First-principles data

With PET-OMat-S (machine-learned potential), we obtain for zinc-blende ZnS [F-43m] an average volume per atom of 20 A^3/atom. Experiment gives it a volume of 19.09 Å³/atom (diffraction).
With PBE+D3(BJ), we obtain for WMoO4 [P-6m2] (+1% biaxial strain in the (0001) plane) an average volume per atom of 12 A^3/atom.
With SevenNet-l3i5 (machine-learned potential), we obtain for In6PAs5 [No. 156] an average volume per atom of 29 A^3/atom.
Calculations on AgBSi [No. 194] with LDA yield a calculated E_g of 0.0 eV.
With r²SCAN, we obtain for WCo2 [No. 139] (remark: doubtful) a total magnetic moment per atom of 0.7 μB/atom.
With GGA-PBEsol, we obtain for Hf2ZrTiN4 [No. 8] an average volume per atom of 11 A^3/atom.
With GGA-PBEsol, we obtain for a sheet of GeS an ionization potential (IP) of 4.6 eV.
Calculations on GaAlN2 [No. 156] (ε_[1-100] = -1.5%, uniaxial) with LAK yield an average volume per atom of 11 A^3/atom.
With PET-OMat-S (machine-learned potential), we obtain for Pt3NiSi4 [No. 11] a Voigt–Reuss–Hill shear modulus of 62.59 GPa and a Young's modulus (Voigt–Reuss–Hill average) of 167.3 GPa.
With r²SCAN, we obtain for Ga2BiSe4 [P4/nnc] a ΔH_f of -0.6 eV atom⁻¹.
With r²SCAN, we obtain for Hf3ZrNb2N6 [No. 156] ((0001) plane strained biaxially by +2.4%) (remark: doubtful) a shortest Hf nearest-neighbour distance of 2.225 angstrom.
With GGA-PBEsol, we obtain for MnN2O6 [No. 205] (ε_[111] = -2%, uniaxial) a calculated E_g of 1.2 eV.
Calculations on MnFe3 [P4/mmm] with WC yield a near-Fermi-level density of states (DOS, window half-width ≈ 0.2 eV) of 1.015 states/eV per atom, an average electron speed at the Fermi level of 2.412 10⁵ m/s, a spin polarization near the Fermi level of 42.06 % and a maximum atom-resolved spin moment of 2.258 μ_B.
With MACE-MPA-0 (machine-learned potential), we obtain for Ga4Al3As7 [No. 8] ((100) plane strained biaxially by +2.4%) an average volume per atom of 24 A^3/atom.
Calculations on glaserite K3NaS2O8 ((10-10) plane strained biaxially by +2.4%) with GGA-PBEsol yield a conduction-band effective mass of 0.51 m0.
With r²SCAN, we obtain for Fe2PtNi [No. 139] a near-Fermi-level density of states (DOS, window half-width ≈ 0.2 eV) of 0.559 states/eV per atom, an average electron speed at the Fermi level of 5.158 10⁵ m/s, a spin polarization near the Fermi level of -52.54 % and a maximum atom-resolved spin moment of 3.012 μ_B.
With PET-MAD-S 1.6 (machine-learned potential), we obtain for AuBiSn2 [No. 164] a second-order elastic constant C44 of 20.60 GPa, a ν_H of 0.373, a longitudinal wave velocity of the polycrystalline aggregate of 3.039 km/s, a v_t (polycrystal) of 1.369 km/s and a Debye characteristic temperature from elastic data of 152.3 K.
Calculations on δ-titanium hydride [No. 225] (pressurized to 3 GPa) with PET-OMat-S (machine-learned potential) yield a lowest ω_opt(Γ) (< 0 if imaginary) of 1125 1/cm.
Calculations on B6Sb [No. 166] with PBE0@PBE yield a calculated E_g of 3.5 eV.
Calculations on Sc2Ge2Te5 [P-3m1] (-0.75% biaxial strain in the (0001) plane) with HSE yield a calculated minimum direct energy gap of 1.058 eV.
Calculations on CdCrSi [C2] with GGA-PBEsol yield a mean first-shell distance at the Cd site of 3.039 angstrom.
With GGA-PBE, we obtain for Ge5C7 [No. 156] a ρ of 5.236 g/cm^3, a mean nearest-neighbour (NN) spacing of 1.818 angstrom, a lattice constant a of 2.982 angstrom, a cell parameter along the c axis of 18.41 angstrom and a mean bond length between the C site and its 4 nearest neighbours of 1.811 angstrom.
With revPBE, we obtain for FeCu3 [P4/mmm] a total magnetic moment per atom of 0.0 μB/atom.
Calculations on Bi2Pb2O7 [No. 227] with MACE-MPA-0 (machine-learned potential) (remark: without LO-TO splitting) yield a highest Γ-point phonon frequency of 547 1/cm.